{"formula": "(1 1 2)-oriented LiGaGeO4 surface", "sg": "P4122, #91", "xc": "band alignment in G0W0 (on r2SCAN's bands)", "ionisation energy by G0W0 [eV]": 9.12, "electron affinity by G0W0 at the most stable face [eV]": 3.34}
{"formula": "(0001)-oriented 2H-PbI2 surface", "xc": "band alignment in G0W0 (on r2SCAN's bands)", "ionisation energy by G0W0 [eV]": 7.35, "electron affinity by G0W0 at the most stable face [eV]": 3.86}
{"formula": "(1 0 0)-oriented Be2TeSe surface", "sg": "P-4m2, #115", "xc": "band alignment in G0W0 (on r2SCAN's bands)", "ionisation energy by G0W0 [eV]": 6.63}
{"formula": "(0001)-oriented Ca2Ga2Se2S3 surface", "sg": "P-3m1, #164", "xc": "band alignment in G0W0 (on r2SCAN's bands)", "ionisation energy by G0W0 [eV]": 6.95, "electron affinity by G0W0 at the most stable face [eV]": 4.56}
{"formula": "(1 1 0)-oriented ZnTe surface", "sg": "F-43m, #216", "case": "atoms: as cut", "experiment": "ionisation energy = 5.76 eV ((110) face); ZnTe (zincblende, F-43m): electron affinity = 3.53 eV (300 K)", "xc": "band alignment in G0W0 (on r2SCAN's bands)", "ionisation energy by G0W0 [eV]": 5.93, "electron affinity by G0W0 [eV]": 3.29}
{"formula": "(0 0 1)-oriented BaBiO2Br surface", "sg": "P4/nmm, #129", "xc": "band alignment in G0W0 (on r2SCAN's bands)", "ionisation energy by G0W0 [eV]": 7.56, "electron affinity by G0W0 at the most stable face [eV]": 4.80}
{"formula": "(1 1 0)-oriented PbSbO2Cl surface", "sg": "I4mm, #107", "xc": "band alignment in G0W0 (on r2SCAN's bands)", "ionisation energy by G0W0 [eV]": 7.06, "electron affinity by G0W0 at the most stable face [eV]": 4.08}
{"formula": "HfBr2F2", "sg": "P4/mmm", "case": "(001) surface", "xc": "band alignment in G0W0 (on r2SCAN's bands)", "ionisation energy by G0W0 [eV]": 9.49, "electron affinity by G0W0 at the most stable face [eV]": 3.68}
{"formula": "ThAlCN", "sg": "P63mc", "case": "(10-10) surface", "xc": "band alignment in G0W0 (on r2SCAN's bands)", "ionisation energy by G0W0 [eV]": 4.43, "electron affinity by G0W0 at the most stable face [eV]": 2.16}
{"formula": "(0 0 1)-oriented PbCl2F2 surface", "sg": "I4/mmm, #139", "xc": "band alignment in G0W0 (on r2SCAN's bands)", "ionisation energy by G0W0 [eV]": 10.04, "electron affinity by G0W0 at the most stable face [eV]": 5.95}
{"formula": "CoNbO4", "sg": "C2/m", "case": "(110) surface", "xc": "band alignment in G0W0 (on r2SCAN's bands)", "ionisation energy by G0W0 [eV]": 6.55, "electron affinity by G0W0 at the most stable face [eV]": 4.79}
{"formula": "(0001)-oriented PbBiReO7 surface", "sg": "R-3, #148", "xc": "band alignment in G0W0 (on r2SCAN's bands)", "ionisation energy by G0W0 [eV]": 9.59, "electron affinity by G0W0 at the most stable face [eV]": 6.67}
{"formula": "In2O(PO4)", "sg": "P-1, #2", "case": "(1 0 -2) surface plane", "xc": "band alignment in G0W0 (on r2SCAN's bands)", "ionisation energy by G0W0 [eV]": 7.82, "electron affinity by G0W0 at the most stable face [eV]": 3.68}
{"formula": "PbSbO2I", "sg": "I4mm", "case": "(105) surface", "xc": "band alignment in G0W0 (on r2SCAN's bands)", "ionisation energy by G0W0 [eV]": 6.41, "electron affinity by G0W0 at the most stable face [eV]": 4.04}
{"formula": "(0 0 1)-oriented TaS2Br2 surface", "sg": "P-1, #2", "xc": "band alignment in G0W0 (on r2SCAN's bands)", "ionisation energy by G0W0 [eV]": 6.29, "electron affinity by G0W0 at the most stable face [eV]": 3.44}
{"formula": "(0001)-oriented CaMg2Cl6 surface", "sg": "P-31m, #162", "xc": "band alignment in G0W0 (on r2SCAN's bands)", "ionisation energy by G0W0 [eV]": 10.23, "electron affinity by G0W0 at the most stable face [eV]": 1.62}
{"formula": "(10-10)-oriented wurtzite BeTe surface", "xc": "band alignment in G0W0 (on r2SCAN's bands)", "ionisation energy by G0W0 [eV]": 6.28, "electron affinity by G0W0 at the most stable face [eV]": 2.86}
{"formula": "GeSe", "sg": "P63mc", "case": "(10-13) surface", "experiment": "GeSe (Pnma): electron affinity = 4.27 eV (ionisation energy less the band gap); GeSe (orthorhombic layered, Pnma): ionisation energy = 5.48 eV (XPS)", "xc": "band alignment in G0W0 (on r2SCAN's bands)", "ionisation energy by G0W0 [eV]": 6.26, "electron affinity by G0W0 at the most stable face [eV]": 4.01}
{"formula": "(0 0 1)-oriented YBi2O4I surface", "sg": "P4/mmm, #123", "xc": "band alignment in G0W0 (on r2SCAN's bands)", "ionisation energy by G0W0 [eV]": 7.83, "electron affinity by G0W0 at the most stable face [eV]": 5.09}
{"formula": "(01-12)-oriented UWO6 surface", "sg": "R-3, #148", "xc": "band alignment in G0W0 (on r2SCAN's bands)", "ionisation energy by G0W0 [eV]": 9.50, "electron affinity by G0W0 [eV]": 5.86}
{"formula": "ThNI", "sg": "R-3m", "case": "(0001) surface", "xc": "band alignment in G0W0 (on r2SCAN's bands)", "ionisation energy by G0W0 [eV]": 6.74, "electron affinity by G0W0 at the most stable face [eV]": 3.67}